Computed values

GGA-PBEsol gives hexagonal RuAs [P6<sub>3</sub>mc] a volume of 19.9 Å³ per atom.
PBE+D3(BJ) gives trigonal PtSeTe [P3m1] (-1% [1-100] uniaxial strain) a density of states within about 0.2 eV of the Fermi level of 0.343 states/eV per atom, a mean Fermi velocity of 5.410 10⁵ m/s, an energy relative to the unstrained cell of 0.856 meV/atom and a uniaxial stress, positive in tension of -1.210 GPa.
GGA-PBEsol gives TiCo [Pm-3m] a magnetic moment of 0.35 μB per atom.
GGA-PBE predicts that CaC2-type BaO<sub>2</sub> ([110] axis strained by +3%, remaining dimensions unchanged) has an electron effective mass of 0.60 electron masses.
revPBE gives IrAg [P-6m2] (on the lattice of CoAg) a density of states within about 0.2 eV of the Fermi level of 1.249 states/eV per atom and a largest spin moment on one atom of 0.000 μB.
GGA-PBEsol gives trigonal InNiCo [P3m1] ((0001) in-plane biaxial strain of +3%) a lattice constant a of 4.329 Å, a lattice constant c of 5.119 Å, a density of 9.292 g/cm³, a mean distance to the nearest neighbour of 2.511 Å, a shortest distance from Co to its first shell of neighbours of 2.487 Å and a longest distance from Co to its first shell of neighbours of 3.074 Å.
GGA-PBEsol gives rhombohedral V<sub>6</sub>ZrN<sub>7</sub> [R-3] a formation energy of -1.24 eV per atom.
HSE predicts that monoclinic Sn<sub>2</sub>HfSiO<sub>8</sub> [C2/m] has a calculated band gap of 4.27 eV.
r²SCAN gives monoclinic Mg<sub>2</sub>GeHfO<sub>6</sub> [Cc] a formation energy of -2.79 eV per atom.
LDA gives thenardite (Na<sub>2</sub>SO<sub>4</sub>) (+3% [100] uniaxial strain) a volume of 12.0 Å³ per atom. In experiments on unstrained Na2SO4 (Fddd), the volume is 12.67 Å³/atom (diffraction).
AM05 gives orthorhombic ordered Si<sub>0.5</sub>Ge<sub>0.5</sub> [Pmma] ((010) in-plane biaxial strain of -2%) (remark: without LO-TO splitting) a highest zone-center phonon of 502 cm⁻¹. Experimentally, Si0.5Ge0.5 (diamond-type random alloy, Fd-3m) has a highest zone-centre phonon of 490 cm⁻¹ (film, 300 K, Raman scattering).
GGA-PBEsol gives orthorhombic Ni<sub>6</sub>Pd<sub>3</sub>Fe<sub>2</sub>Mn [Pmm2] a lattice constant a of 3.618 Å, a lattice constant b of 3.634 Å, a lattice constant c of 10.85 Å, a density of 9.759 g/cm³ and a mean distance to the nearest neighbour of 2.502 Å.
AM05+U gives gamma-Co<sub>2</sub>SiO<sub>4</sub> (remark: doubtful: the average over energy may be far from the value at the Fermi level itself, and can even change the other way) a density of states within about 0.4 eV of the Fermi level of 0.601 states/eV per atom.
GGA-PBE gives SnO2 [P6222] (remark: doubtful: it includes the strain energy of another functional's geometry) a formation energy of -1.16 eV per atom. Experimentally, SnO2 (tetragonal, P42/mnm) has a formation enthalpy of -580.7 kJ/mol (298 K).
CHGNet 0.3.0 (machine-learned potential) gives rhombohedral ZnGaInO<sub>4</sub> [R3m] (-3% [0001] uniaxial strain) an energy relative to the unstrained cell of 4.428 meV/atom and a uniaxial stress, positive in tension of -3.703 GPa.
GGA-PBEsol predicts that hexagonal NbVC<sub>2</sub> [P-6m2] has a density of states within about 0.2 eV of the Fermi level of 0.273 states/eV per atom.
AM05 predicts that orthorhombic VTiO<sub>4</sub> [Imm2] (remark: doubtful: it includes the strain energy of another functional's geometry) has an energy relative to the P21/c structure of 2.03 meV/atom.
LAK predicts that K2RbScCl6 [Fm-3m] has a calculated smallest direct gap of 4.790 eV.
GGA-PBE gives monoclinic ordered Si<sub>0.5</sub>Ge<sub>0.5</sub>O<sub>2</sub> [P2<sub>1</sub>] (biaxially strained by +3% in the (001) plane, cell otherwise fixed) a mean distance to the nearest neighbour of 1.649 Å, a shortest distance from Si to its first shell of neighbours of 1.619 Å and a longest distance from Si to its first shell of neighbours of 1.639 Å.
GGA-PBE predicts that TaSiCSn [Pmm2] (at 10 GPa) has a density of states within about 0.2 eV of the Fermi level of 0.486 states/eV per atom.
SevenNet-l3i5+D3(BJ) (machine-learned potential) predicts that orthorhombic ordered Sn<sub>0.5</sub>Ge<sub>0.25</sub>Si<sub>0.25</sub>O<sub>2</sub> [Cmmm] (+0.75% [010] uniaxial strain) has an energy relative to the unstrained cell of 0.752 meV/atom and a uniaxial stress, positive in tension of 3.038 GPa.
GGA-PBEsol predicts that In2Ga2PSb3 [R3m] (remark: doubtful: it includes the strain energy of another functional's geometry) has a formation energy of -0.05 eV per atom.
CHGNet 0.3.0 (machine-learned potential) gives matlockite PbFCl ((001) in-plane biaxial strain of -2.25%) an energy relative to the unstrained cell of 2.631 meV/atom and a mean in-plane stress, positive in tension of -0.908 GPa.
WC predicts that monoclinic ordered TiNiGe<sub>0.5</sub>Si<sub>1.5</sub> [Pm] has a calculated band gap of 0.00 eV.
GGA-PBE gives a free-standing 2D crystal of WVS2Se2 (uniaxial strain ε_yy = +4%, y in-plane and ⊥ shortest lattice vector) (remark: doubtful) a work function of 5.74 eV.
PET-OMat-S (machine-learned potential) gives orthorhombic PdFe<sub>7</sub> [Cmmm] a lowest optical phonon at the zone centre (negative if imaginary) of -28.10 cm⁻¹.
HSEsol predicts that rhombohedral Al<sub>4</sub>C<sub>3</sub> has a calculated smallest direct gap of 2.898 eV.
PBE+D3(BJ) predicts that zinc-blende ZnS [F-43m] ((001) in-plane biaxial strain of +1.5%) has an energy relative to the unstrained cell of 1.799 meV/atom and a mean in-plane stress, positive in tension of 1.263 GPa.
PBE0 predicts that TiSiO4 [Cmmm] (+2% uniaxial strain along [001], other dimensions held) has a calculated band gap of 3.34 eV.
r²SCAN gives monoclinic ZnInSiN<sub>3</sub> [Cc] a calculated band gap of 1.98 eV.
EAM (force field) gives orthorhombic CuPdCoFe<sub>3</sub> [Amm2] a shear modulus (Hill average) of 41.18 GPa and a Young's modulus (Hill average) of 112.5 GPa.
PET-MAD-S 1.6 (machine-learned potential) gives chalcopyrite GaAgS<sub>2</sub> an elastic constant C44 of 25.35 GPa, a Poisson's ratio (Hill average) of 0.356, a longitudinal speed of sound in a polycrystal of 4.360 km/s, a transverse speed of sound in a polycrystal of 2.061 km/s and an elastic Debye temperature of 248.1 K. Measurements on it find a C44 of 24.1 GPa (tetragonal, single crystal, 298 K), a Poisson's ratio of 0.37 and a Debye temperature of 255 K (single crystal).